Computed values

DFT (r2SCAN) predicts that tetragonal Mg$_{4}$RhCu (I422) ([110], [001] shear strain component = +2.25%) (remark: without LO-TO splitting) has a highest Γ-point phonon frequency of 290 cm^-1.

r2SCAN+D4 predicts that CsCl-type KH (Pm-3m) (+1.2% biaxial strain in the (001) plane) (remark: without LO-TO splitting) has a highest Γ-point phonon frequency of 429 cm^-1.

DFT (r2SCAN) gives Sn6STe5 (P-3m1) (remark: without LO-TO splitting) a highest Γ-point phonon frequency of 182 cm^-1.

SevenNet-0 (machine-learned potential) predicts that hexagonal AlCu (P6/mmm) (uniaxially strained by +2.4% along [1-100]) (remark: without LO-TO splitting) has a highest Γ-point phonon frequency of 354 cm^-1.

MACE-MPA-0 (machine-learned potential) predicts that monoclinic AuAsTe$_{4}$ (C2/m) (uniaxially strained by +1.5% along [100], zero transverse strain) (remark: without LO-TO splitting) has a highest Γ-point phonon frequency of 138 cm^-1.

HISS gives cubic PdAgZn$_{2}$ (Fm-3m) (remark: without LO-TO splitting) a highest Γ-point phonon frequency of 173 cm^-1.

DFT (r2SCAN) gives trigonal ordered Sc$_{0.25}$Al$_{0.75}$N (P3m1) (biaxial ε$_{∥}$ = +1%, (0001) plane) (remark: without LO-TO splitting) a highest Γ-point phonon frequency of 817 cm^-1.

DFT (LDA) gives rock-salt PbTe (Fm-3m) (remark: without LO-TO splitting) a highest Γ-point phonon frequency of 53 cm^-1. Measurements on PbTe (Fm-3m) find a highest zone-centre phonon of 31.7 cm⁻¹ (a transverse optical mode, at 300 K).

DFT (LDA) gives cubic Zn$_{2}$Si (Fm-3m) (biaxial ε$_{∥}$ = -1%, (001) plane) (remark: without LO-TO splitting) a highest Γ-point phonon frequency of 265 cm^-1.

hybrid DFT (HSE06) predicts that tetragonal CoPb$_{2}$ (I4/mcm) (remark: without LO-TO splitting) has a highest Γ-point phonon frequency of 140 cm^-1.

hybrid DFT (HSE06) gives PdAuIn2 (P-3m1) (+3% biaxial strain in the (0001) plane) (remark: without LO-TO splitting) a highest Γ-point phonon frequency of 201 cm^-1.

DFT (r2SCAN) predicts that orthorhombic ordered Ge$_{0.5}$Si$_{0.5}$O$_{2}$ (Cmmm) (remark: without LO-TO splitting) has a highest Γ-point phonon frequency of 906 cm^-1.

MACE-MPA-0 (machine-learned potential) predicts that hexagonal TiPdSi (P-62m) (remark: without LO-TO splitting) has a highest Γ-point phonon frequency of 346 cm^-1.

DFT (r2SCAN) gives cubic RaS (radium sulfide) (Fm-3m) (remark: without LO-TO splitting) a highest Γ-point phonon frequency of 133 cm^-1.

DFT (r2SCAN) predicts that cubic BaSrCaMoO$_{6}$ (F-43m) (remark: without LO-TO splitting) has a highest Γ-point phonon frequency of 833 cm^-1.

DFT-PBEsol predicts that tetragonal Ga$_{4}$AsPSb$_{2}$ (I-4) (uniaxially strained by +0.5% along [100]) (remark: without LO-TO splitting) has a highest Γ-point phonon frequency of 339 cm^-1.

DFT-PBEsol gives tetragonal FePtPdNi$_{5}$ (P4/mmm) (remark: without LO-TO splitting) a highest Γ-point phonon frequency of 286 cm^-1.

LC-ωPBE+SOC gives Li2CaPbBr6 (R3) (remark: without LO-TO splitting) a highest Γ-point phonon frequency of 246 cm^-1.

DFT-PBEsol gives rhombohedral Ge$_{3}$Si$_{11}$ (R3m) (uniaxially strained by +0.8% along [1-100]) (remark: without LO-TO splitting) a highest Γ-point phonon frequency of 493 cm^-1.

DFT (LDA) gives orthorhombic NiAl$_{3}$ (nickel trialuminide) (Pmmm) (remark: without LO-TO splitting) a highest Γ-point phonon frequency of 385 cm^-1.

MEAM (force field) gives orthorhombic MoPt$_{2}$ (Immm) (biaxial ε$_{∥}$ = -1.6%, (100) plane) (remark: without LO-TO splitting) a highest Γ-point phonon frequency of 245 cm^-1.

DFT (r2SCAN) predicts that ZrRu2Sn (Fm-3m) (-1% biaxial strain in the (001) plane) (remark: without LO-TO splitting) has a highest Γ-point phonon frequency of 223 cm^-1.

PET-MAD-S 1.6 (machine-learned potential) gives orthorhombic CaYPt$_{2}$ (Amm2) (remark: without LO-TO splitting) a highest Γ-point phonon frequency of 217 cm^-1.

PET-OMAD-S (machine-learned potential) predicts that V5RuSi2 (P-4m2) (remark: without LO-TO splitting) has a highest Γ-point phonon frequency of 384 cm^-1.